## rhombohedral Sr<sub>2</sub>FeAuO<sub>6</sub> (R-3, rhombohedral), (11-20) slab, 5.6 Å film
r2SCAN results
remark: not the ground state
largest on-site spin moment: 2.401 μB

## rhombohedral CoRu<sub>3</sub>GeSi<sub>3</sub> (R3, rhombohedral)
r2SCAN results
remark: doubtful
V/N: 12.9 Å^3/atom

## chalcopyrite ZnSnAs<sub>2</sub> (I-42d, tetragonal), Pd<sub>Sn</sub> center, 1 in 8
MACE-MPA-0 (machine-learned potential) results
energy of substitution: 0.91 eV

## CaSn2O3 (Pnma)
HISS results
theoretical bandgap: 2.49 eV

## monoclinic CoAu<sub>3</sub>Cu<sub>2</sub>Sn<sub>6</sub> (C2/m, monoclinic), (100) slab, 6.5 Å film
r2SCAN+rVV10 results
E<sub>vac</sub> − E<sub>F</sub>: 4.72 eV

## tetragonal YRh<sub>2</sub>GaSi (P4/nmm, tetragonal), (100) slab, 4.1 Å film
HSE06 results
remark: doubtful: it includes the strain energy of another functional's geometry
surface formation energy: 1.57 J m⁻²

## hexagonal TiNb<sub>2</sub>C (P6<sub>3</sub>/mmc, hexagonal), (10-10) slab, 10.6 Å film
SevenNet-0 (machine-learned potential) results
surface formation energy: 2.56 J m⁻²

## monoclinic Ag<sub>2</sub>AuGaF<sub>6</sub> (C2/m, monoclinic), neutral O<sub>i</sub> center, 30-atom cell
GW (G0W0@HSE06) results
theoretical widest band gap in the vicinity of the Fermi level: 2.589 eV
theoretical HOMO-LUMO energy gap ΔE<sub>HL</sub>: 2.589 eV

## orthorhombic MgNiIn (Pnma, orthorhombic)
HSE03 results
theoretical bandgap: 0.00 eV

## monoclinic Hf<sub>4</sub>SSe<sub>7</sub> (Pm, monoclinic), Ta<sub>Hf</sub> center (site 3 of 4), 1 in 8
r2SCAN+D3(BJ) results
remark: doubtful
total spin magnetic moment of the cell: 1 μB
largest on-site spin moment: 0.445 μB

## trigonal V<sub>6</sub>Pb<sub>2</sub>O (P-3m1, trigonal)
LDA results
density of states N(E) averaged over approximately E<sub>F</sub> ± 0.4 eV: 0.799 states/eV per atom

## tetragonal Hf<sub>3</sub>Zr<sub>2</sub>C<sub>2</sub>N<sub>3</sub> (I4mm, tetragonal)
r2SCAN+SOC results
density of states N(E) averaged over approximately E<sub>F</sub> ± 0.2 eV: 0.239 states/eV per atom

## monoclinic FrAg<sub>2</sub>CuSe<sub>2</sub> (C2/m, monoclinic)
PBEsol results
theoretical widest band gap in the vicinity of the Fermi level: 1.646 eV
theoretical HOMO-LUMO energy gap ΔE<sub>HL</sub>: 1.646 eV

## orthorhombic ZnGeO<sub>3</sub> (Pnma, orthorhombic), Te<sub>Zn</sub> center, 1 in 8
r2SCAN results
lattice parameter a: 5.514 Å
unit cell dimension b: 7.780 Å
lattice parameter c: 4.988 Å
average distance from the dopant site to its 4 nearest neighbors: 2.009 Å
per-atom volume change ΔV/V<sub>0</sub>: 13.81 %

## orthorhombic CdSnHg<sub>2</sub>Se<sub>4</sub> (Pmn2<sub>1</sub>, orthorhombic)
N12 results
conduction-band effective mass: 0.37 m₀

## monoclinic Ta<sub>4</sub>CrRh (P2/m, monoclinic)
r2SCAN results
lattice parameter a: 4.452 Å
unit cell dimension b: 4.452 Å
lattice parameter c: 5.400 Å
ρ<sub>calc</sub>: 14.97 g cm⁻³
average nearest-neighbor distance: 2.722 Å
average distance d<sub>avg</sub> from Ta to the 8 nearest atoms: 2.786 Å

## Sc4Ag2ZnAl (R-3m), neutral Ag-on-Al antisite, 32-atom cell
r2SCAN results
density of states N(E) averaged over approximately E<sub>F</sub> ± 0.4 eV: 0.776 states/eV per atom

## hexagonal Be<sub>2</sub>Hf (P6/mmm, hexagonal), Li<sub>Be</sub> center, 1 in 24
PBEsol results
energy of substitution: 1.73 eV

## Hf2CoSi2 (C2/m), (010) surface, 5.8 Å film
EV93 results
E<sub>vac</sub> − E<sub>F</sub>: 3.82 eV

## monoclinic LaAlTa<sub>2</sub>O<sub>8</sub> (Cm, monoclinic), neutral Al<sub>Ta</sub> center (site 2 of 2), 24-atom cell
PBEsol results
theoretical HOMO-LUMO energy gap ΔE<sub>HL</sub>: 0.044 eV

## B20 PdGa, (001) slab, 14.6 Å film
r2SCAN results
density of states N(E) averaged over approximately E<sub>F</sub> ± 0.2 eV: 0.261 states/eV per atom

## CaV2O6 (C2/m), Re substituting for V, 16.7% Re
r2SCAN results
largest on-site spin moment: 0.534 μB

## La2STe2 (Cmc21), (110) surface, 8.7 Å film
rev-vdW-DF2 results
remark: doubtful: it includes the strain energy of another functional's geometry
surface formation energy: 0.79 J m⁻²

## monoclinic HgZn<sub>2</sub>Se<sub>3</sub> (Cc, monoclinic), (010) slab, 6.2 Å film
HSE06 results
average nearest-neighbor distance: 2.439 Å
height difference between the highest and lowest nuclei in the film: 4.317 Å
shortest interatomic distance: 2.393 Å

## Ca3AuIn3Ge2 (P31m), neutral B interstitial, 27-atom cell
SCAN+rVV10 results
density of states N(E) averaged over approximately E<sub>F</sub> ± 0.4 eV: 0.287 states/eV per atom

## monoclinic MgZr<sub>3</sub>Co<sub>4</sub> (C2/m, monoclinic)
r2SCAN results
theoretical bandgap: 0.00 eV

## monoclinic Mo<sub>4</sub>SSe<sub>6</sub>Te (Pm, monoclinic), neutral V<sub>Mo</sub> center (site 4 of 4), 24-atom cell
HSE06+D3(BJ) results
remark: doubtful: the cell, or its vacuum, may be too small for this result
theoretical widest band gap in the vicinity of the Fermi level: 0.261 eV
theoretical HOMO-LUMO energy gap ΔE<sub>HL</sub>: 0.261 eV

## ScZrGe4 (Amm2), (010) surface, 7.6 Å film
mBEEF results
remark: doubtful: it includes the strain energy of another functional's geometry
surface formation energy: 1.60 J m⁻²

## tetragonal Zr<sub>3</sub>In<sub>4</sub> (P4/mbm, tetragonal)
r2SCAN results
formation energy from the elements: -0.24 eV/atom

## rhombohedral Nb<sub>2</sub>Mn<sub>3</sub>Pt (R-3m, rhombohedral), Ag<sub>Pt</sub> center, 1 in 4
LDA results
remark: doubtful: it includes the strain energy of another functional's geometry
energy of substitution: 2.36 eV

## orthorhombic VCoSi (Pnma, orthorhombic)
r2SCAN results
ρ<sub>calc</sub>: 6.489 g cm⁻³
average nearest-neighbor distance: 2.316 Å
lattice parameter a: 5.931 Å
unit cell dimension b: 3.516 Å
lattice parameter c: 6.771 Å
average distance d<sub>avg</sub> from V to the 16 nearest atoms: 2.783 Å
experimental value: a = 5.954, b = 3.596, c = 6.856 Å (293 K, diffraction, on the paper's own axes)

## rhombohedral PtPd<sub>2</sub>Te<sub>6</sub> (R-3, rhombohedral), (10-11) slab, 11.3 Å film
HSE06 results
remark: doubtful: it includes the strain energy of another functional's geometry
surface formation energy: 0.54 J m⁻²